Crystal, Space group, System, Functional, Result, experiment
rhombohedral ZrSi5N8, R-3m, -, GFN1-xTB (tight binding), second-order elastic constant C13 139.1 GPa; second-order elastic constant C33 440.7 GPa; second-order elastic constant C44 139.1 GPa; Poisson's ratio (Voigt–Reuss–Hill average) 0.232; polycrystalline longitudinal sound velocity 9.943 km/s; polycrystalline transverse sound velocity 5.876 km/s, -
NaLiTa2O6, R32, -, DFT-PBEsol, second-order elastic constant C13 96.18 GPa; second-order elastic constant C33 272.4 GPa; second-order elastic constant C44 71.20 GPa; Poisson's ratio (Voigt–Reuss–Hill average) 0.260; polycrystalline longitudinal sound velocity 6.018 km/s; polycrystalline transverse sound velocity 3.429 km/s, -
WSe2, P63/mmc, on the lattice of WS2, rVV10, second-order elastic constant C13 54.62 GPa; second-order elastic constant C33 173.2 GPa; second-order elastic constant C44 44.70 GPa; Poisson's ratio (Voigt–Reuss–Hill average) 0.251, "WSe2 (2H, P63/mmc): C33 52.1 GPa (few layers, 300 K, Raman spectroscopy with linear chain analysis), C44 18.6 GPa (few layers, 300 K, Raman spectroscopy with linear chain analysis)"
3R-NbS2, -, -, DFT (LDA), second-order elastic constant C13 14.16 GPa; second-order elastic constant C33 70.42 GPa; second-order elastic constant C44 12.58 GPa; Poisson's ratio (Voigt–Reuss–Hill average) 0.278, -
trigonal CdZn3S2Se2, P3m1, -, DFT-PBE, second-order elastic constant C13 35.19 GPa; second-order elastic constant C33 113.5 GPa; second-order elastic constant C44 20.68 GPa; Poisson's ratio (Voigt–Reuss–Hill average) 0.313; polycrystalline longitudinal sound velocity 4.359 km/s; polycrystalline transverse sound velocity 2.275 km/s, -
tetragonal Hg2ClI, I4mm, -, rev-vdW-DF2, second-order elastic constant C13 13.55 GPa; second-order elastic constant C33 84.63 GPa; second-order elastic constant C44 4.25 GPa; Poisson's ratio (Voigt–Reuss–Hill average) 0.351, -
trigonal Hg2Mg2S3Se, P3m1, -, DFT-PBE, second-order elastic constant C13 33.83 GPa; second-order elastic constant C33 80.15 GPa; second-order elastic constant C44 14.34 GPa; Poisson's ratio (Voigt–Reuss–Hill average) 0.351; polycrystalline longitudinal sound velocity 3.798 km/s; polycrystalline transverse sound velocity 1.819 km/s, -
tetragonal AlNi, P4/mmm, at the lattice parameters of AlCu, DFT-PBEsol, second-order elastic constant C13 94.69 GPa; second-order elastic constant C33 115.1 GPa; second-order elastic constant C44 87.16 GPa; max. atomic spin moment ms 0.000 μB; Poisson's ratio (Voigt–Reuss–Hill average) 0.288; polycrystalline longitudinal sound velocity 5.718 km/s, unstrained AlNi (Pm-3m): Poisson's ratio 0.313 (298 K)
trigonal TiAsCl, P3m1, -, DFT (LDA), second-order elastic constant C13 11.70 GPa; second-order elastic constant C33 51.34 GPa; second-order elastic constant C44 14.60 GPa, -
ScAlAs2, P3m1, -, DFT (LDA), second-order elastic constant C13 54.85 GPa; second-order elastic constant C33 95.46 GPa; second-order elastic constant C44 8.34 GPa; Poisson's ratio (Voigt–Reuss–Hill average) 0.400; polycrystalline longitudinal sound velocity 4.765 km/s; polycrystalline transverse sound velocity 1.947 km/s, -
hexagonal HfNbN2, P-6m2, -, DFT-PBEsol, second-order elastic constant C13 161.2 GPa; second-order elastic constant C33 609.9 GPa; second-order elastic constant C44 151.1 GPa; Poisson's ratio (Voigt–Reuss–Hill average) 0.257; polycrystalline longitudinal sound velocity 6.901 km/s; polycrystalline transverse sound velocity 3.946 km/s, -
chalcopyrite ZnSiAs2, -, -, DFT-PBEsol, second-order elastic constant C13 55.98 GPa; second-order elastic constant C33 113.2 GPa; second-order elastic constant C44 57.92 GPa; Poisson's ratio (Voigt–Reuss–Hill average) 0.254; polycrystalline longitudinal sound velocity 5.333 km/s; polycrystalline transverse sound velocity 3.062 km/s, -
hexagonal ScGa2AlO6, P-6m2, -, r2SCAN+rVV10, second-order elastic constant C13 99.76 GPa; second-order elastic constant C33 342.7 GPa; second-order elastic constant C44 88.91 GPa; Poisson's ratio (Voigt–Reuss–Hill average) 0.368; polycrystalline longitudinal sound velocity 7.604 km/s; polycrystalline transverse sound velocity 3.477 km/s, -
tetragonal RbN3, P4/mmm, -, DFT-PBEsol, second-order elastic constant C13 11.26 GPa; second-order elastic constant C33 70.80 GPa; second-order elastic constant C44 1.29 GPa; Poisson's ratio (Voigt–Reuss–Hill average) 0.366, -
WP, P-6m2, -, DFT-PBEsol, second-order elastic constant C13 187.1 GPa; second-order elastic constant C33 549.2 GPa; second-order elastic constant C44 190.7 GPa; Poisson's ratio (Voigt–Reuss–Hill average) 0.254; polycrystalline longitudinal sound velocity 6.085 km/s; polycrystalline transverse sound velocity 3.493 km/s, -
TiHfCN, P4/mmm, -, DFT (r2SCAN), second-order elastic constant C13 112.3 GPa; second-order elastic constant C33 634.5 GPa; second-order elastic constant C44 199.1 GPa; Poisson's ratio (Voigt–Reuss–Hill average) 0.189; polycrystalline longitudinal sound velocity 7.536 km/s; polycrystalline transverse sound velocity 4.667 km/s, "TiHfCN (alloy, Fm-3m): Poisson's ratio 0.21 (sound velocity)"
tetragonal Ag5Cl4Br, I4/mmm, -, DFT-PBEsol, second-order elastic constant C13 44.86 GPa; second-order elastic constant C33 80.03 GPa; second-order elastic constant C44 5.07 GPa, -
rhombohedral Ga7P4As3, R3, -, DFT-PBEsol, "second-order elastic constant C13 36.82 GPa; second-order elastic constant C33 160.8 GPa; second-order elastic constant C44 43.39 GPa; Poisson's ratio (Voigt–Reuss–Hill average) 0.242; hardness (Vickers, empirical estimate) 7.363 GPa; polycrystalline longitudinal sound velocity 5.522 km/s", -
ZrTaC2, P4/mmm, -, optB86b-vdW, second-order elastic constant C13 108.8 GPa; second-order elastic constant C33 639.8 GPa; second-order elastic constant C44 180.6 GPa; Poisson's ratio (Voigt–Reuss–Hill average) 0.205; polycrystalline longitudinal sound velocity 7.328 km/s; polycrystalline transverse sound velocity 4.463 km/s, -
tetragonal NaMgBi, P4/nmm, -, DFT (r2SCAN), second-order elastic constant C13 13.59 GPa; second-order elastic constant C33 48.28 GPa; second-order elastic constant C44 12.58 GPa; Poisson's ratio (Voigt–Reuss–Hill average) 0.252; polycrystalline longitudinal sound velocity 3.102 km/s; polycrystalline transverse sound velocity 1.786 km/s, -
Mg3Zn2O5, R-3m, -, DFT-PBE, second-order elastic constant C13 80.04 GPa; second-order elastic constant C33 309.1 GPa; second-order elastic constant C44 70.65 GPa, -
CaLa2Se4, I-42d, -, DFT-PBEsol, second-order elastic constant C13 36.91 GPa; second-order elastic constant C33 113.9 GPa; second-order elastic constant C44 30.29 GPa; Poisson's ratio (Voigt–Reuss–Hill average) 0.267; polycrystalline longitudinal sound velocity 4.310 km/s; polycrystalline transverse sound velocity 2.431 km/s, -
rutile TiO2, P42/mnm, -, DFT-PBEsol, second-order elastic constant C13 162.1 GPa; second-order elastic constant C33 500.1 GPa; second-order elastic constant C44 120.0 GPa; Poisson's ratio (Voigt–Reuss–Hill average) 0.289, "C13 150 GPa (rutile), C33 481.9 GPa (rutile), C44 123.9 GPa (rutile, single crystal), Poisson's ratio 0.28 (296 K, purity 99.6%, sample density 4.01 g/cm3)"
hexagonal W3MoS8, P-6m2, -, r2SCAN+rVV10, second-order elastic constant C13 10.11 GPa; second-order elastic constant C33 48.81 GPa; second-order elastic constant C44 15.86 GPa; Poisson's ratio (Voigt–Reuss–Hill average) 0.213, -